First-principles data

According to GFN1-xTB (tight binding), Sn$_2$GeSi in P$\bar{4}$m2 (+1.2% (001) biaxial strain) has a volume of 28 Å³ per atom.

At the GGA-PBEsol level, TiWRuIr in P4mm (on the lattice of TiWRuCu) shows a resistivity times mean free path, ρλ (in the basal plane) of 7.964 10⁻¹⁶ Ω m² and a resistivity times mean free path, ρλ (along c) of 27.22 10⁻¹⁶ Ω m².

According to rSCAN, beryllium zinc sulfide (BeZnS$_2$) in P3m1 (uniaxial strain ∥ [0001]: +2%, transverse dimensions constant) has a hole mass (harmonic mean over directions) of 0.564 m_e, an energy relative to the unstrained cell of 3.846 meV/atom and a uniaxial stress, positive in tension of 3.784 GPa.

According to GGA-PBEsol, A15 V$_3$Pt in Pm$\bar{3}$n has a density of states within about 0.2 eV of the Fermi level of 1.427 states/eV per atom, a shear modulus (Hill average) of 106.2 GPa, a Young's modulus (Hill average) of 277.7 GPa, an elastic constant C11 of 433.3 GPa, an elastic constant C12 of 145.2 GPa and an elastic constant C44 of 86.37 GPa.

According to GGA-PBEsol, AlB2-type scandium diboride (remark: doubtful; without LO-TO splitting) has a highest zone-center phonon of 768 cm⁻¹.

At the r²SCAN level, TaW$_2$ intermetallic in P$\bar{3}$m1 shows a density of states within about 0.2 eV of the Fermi level of 0.429 states/eV per atom, a mean Fermi velocity of 7.386 10⁵ m/s, a Drude plasma energy (mean over directions) of 7.165 eV, a Drude plasma energy (in the basal plane) of 7.163 eV, a Drude plasma energy (along c) of 7.171 eV and a resistivity times mean free path, ρλ (mean over directions) of 9.084 10⁻¹⁶ Ω m².

At the PBE0@PBE level, antiperovskite rubidium auride oxide in Pm$\bar{3}$m shows a calculated band gap of 2.1 eV.

According to DFT-LDA, C15 YNi$_2$ has a Poisson's ratio (Hill average) of 0.328, a longitudinal speed of sound in a polycrystal of 5.269 km/s, a transverse speed of sound in a polycrystal of 2.666 km/s and an elastic Debye temperature of 367.7 K. As measured, YNi2 (F-43m) has a Debye temperature of 295 K (polycrystal, calorimetric, Cp/T against T² below 4 K).

According to r²SCAN, rock salt lanthanum monotelluride has a phonon-limited resistivity at 300 K of 30 μΩ cm. As measured, LaTe (Fm-3m) has a resistivity of 50 μΩ cm (NaCl type).

At the r²SCAN level, CuAl intermetallic in P$\bar{6}$m2 shows a phonon-limited resistivity at 300 K of 7 μΩ cm. Measurements on CuAl (C2/m) find a resistivity of 8.7 μΩ cm (295 K).

At the GGA-PBEsol level, O3-NaRhO2 in R-3m (-4.5% biaxial strain in the (0001) plane) shows a volume of 10 Å³ per atom. Measurements on unstrained NaRhO2 (R-3m) find a volume of 10.75 Å³/atom (diffraction).

At the PET-OMAD-S (machine-learned potential) level, hydrophilite (calcium chloride) (remark: without LO-TO splitting) shows a highest zone-center phonon of 246 cm⁻¹.

At the GFN1-xTB (tight binding) level, V$_3$HfCN$_3$ in P4mm shows a volume of 9 Å³ per atom.

According to GGA-PBEsol, Cu3LaAl2O6 in C2/m has a hole mass (harmonic mean over directions) of 2.225 m_e, a shear modulus (Hill average) of 56.63 GPa, a Young's modulus (Hill average) of 150.3 GPa, a highest zone-centre vibration of the computed cell of 748.2 cm⁻¹, a Poisson's ratio (Hill average) of 0.328 and a longitudinal speed of sound in a polycrystal of 6.337 km/s.

At the GGA-PBE level, zirconium scandium nitride (ZrSc$_3$N$_4$) in Pm$\bar{3}$m shows a bulk modulus of 216 GPa.

According to r²SCAN, SrAl$_4$ intermetallic in I4/mmm (lattice fixed to that of SrGa$_4$) has a density of states within about 0.2 eV of the Fermi level of 0.242 states/eV per atom.

At the WC level, gallium indium arsenide (GaInAs$_2$) in I$\bar{4}$2d shows a calculated band gap of 0.0 eV. In the lab, Ga0.5In0.5As (alloy, F-43m) shows a band gap of 0.75 eV.

According to GGA-PBEsol, Li2CN2 in I4/mmm has a formation energy of -0.7 eV per atom.

According to GGA-PBEsol, L12 Zr$_3$Al (P = 4 GPa) has a phonon-limited resistivity at 300 K of 29 μΩ cm. Experimentally, Zr3Al (Pm-3m) at ambient pressure has a resistivity of 93 μΩ cm (293 K).

At the WC level, Ta2WCN2 in P-6m2, no. 187 shows a density of states within about 0.2 eV of the Fermi level of 0.273 states/eV per atom.

According to GGA-PBE, zinc blende boron arsenide has a volume of 14 Å³ per atom. In the lab, it shows a volume of 13.63 Å³/atom (diffraction).

According to RPBE, Al$_2$AsSb in P$\bar{4}$m2 (P = 4 GPa) has a calculated smallest direct gap of 0.777 eV.

At the r²SCAN level, Hf2TaC3 in P-3m1 shows a density of states within about 0.2 eV of the Fermi level of 0.213 states/eV per atom, a shear modulus (Hill average) of 217.4 GPa, a Young's modulus (Hill average) of 516.9 GPa, an elastic constant C11 of 561.2 GPa, an elastic constant C12 of 129.7 GPa and an elastic constant C13 of 139.7 GPa.

According to r²SCAN, TiMoCo$_6$ intermetallic in P$\bar{6}$m2 has a lowest optical phonon at the zone centre (negative if imaginary) of 147.2 cm⁻¹.